Computed values

Within r2SCAN, ordered In0.8Ga0.2As (Cm) is found to have a lattice constant a of 7.376 Å, a lattice constant b of 21.30 Å, a lattice constant c of 4.256 Å, a density of 5.496 g/cm³, a mean distance to the nearest neighbour of 2.570 Å and a mean distance from Ga to its 4 nearest neighbours of 2.492 Å.
P on the Se site (P_Se) in Cu3AsSe4 (P-43m) (12.5% P) was studied in r2SCAN, where its lattice constant a equals 5.511 Å, its mean distance from the doped site to its 4 nearest neighbours equals 2.251 Å and its change in volume per atom equals -2.467 %.
Within r²SCAN+D3(BJ), ordered PtS1.5Te0.5 (Pm) is found to have a lattice constant a of 5.190 Å, a lattice constant b of 3.663 Å, a lattice constant c of 6.355 Å, a density of 8.439 g/cm³, a mean distance to the nearest neighbour of 2.432 Å and a mean distance from Te to its 3 nearest neighbours of 2.624 Å.
AlNi2Tm2 (Immm) was studied in PBEsol, where its lattice constant a equals 4.066 Å, its lattice constant b equals 5.265 Å, its lattice constant c equals 8.316 Å, its density equals 8.996 g/cm³, its mean distance to the nearest neighbour equals 2.617 Å and its shortest distance between two atoms equals 2.464 Å.
AgPd4O8 (C2/m) was studied in r2SCAN, where its lattice constant a equals 10.65 Å, its lattice constant b equals 6.128 Å and its lattice constant c equals 5.813 Å.
Within HSE06, Sb on the Be site (Sb_Be) in BeO (P42/mnm) (1 in 32) is found to have a lattice constant a of 4.676 Å, a lattice constant c of 2.707 Å, a mean distance from the doped site to its 4 nearest neighbours of 2.179 Å and a change in volume per atom of 4.548 %.
In experiments on Mn3Fe2Si3 (P63/mcm), a = 6.863, c = 4.763 Å (300 K, time-of-flight neutron powder diffraction). Mn3Fe2Si3 (P63/mcm) was studied in PBEsol, where its lattice constant a equals 6.571 Å and its lattice constant c equals 4.605 Å.
Within r2SCAN, Fe on the Ta site (Fe_Ta) (site 3 of 3) in tetragonal Ta5Si3 (10% Fe) is found to have a lattice constant a of 6.514 Å, a lattice constant c of 11.76 Å, a mean distance from the doped site to its 11 nearest neighbours of 2.834 Å and a change in volume per atom of -1.290 %.
Within r2SCAN, Ru2GeSi (Fm-3m) is found to have a lattice constant a of 5.925 Å, a density of 9.669 g/cm³, a mean distance to the nearest neighbour of 2.566 Å and a shortest distance between two atoms of 2.566 Å.
In the lab, InSb (F-43m) shows a density of 5.77 g/cm³ (300 K). InSb-IV (Cmcm) was studied in PBEsol, where its lattice constant a equals 6.032 Å, its lattice constant b equals 6.145 Å, its lattice constant c equals 17.64 Å, its density equals 7.211 g/cm³, its mean distance to the nearest neighbour equals 2.979 Å and its mean distance from In to its 8 nearest neighbours equals 3.203 Å.
Sn2Ge3Te5 (Cm) was studied in PBEsol, where its lattice constant a equals 7.497 Å, its lattice constant b equals 4.269 Å, its lattice constant c equals 17.70 Å, its density equals 6.466 g/cm³, its mean distance to the nearest neighbour equals 2.896 Å and its β of the conventional cell equals 97.59 °.
Ge on the B site (Ge_B) (next to 1 C) in B6C (R-3m) (1 in 48) was studied in r2SCAN, where its lattice constant a equals 5.605 Å, its lattice constant c equals 12.25 Å, its mean distance from the doped site to its nearest neighbour equals 1.786 Å and its change in volume per atom equals 2.307 %.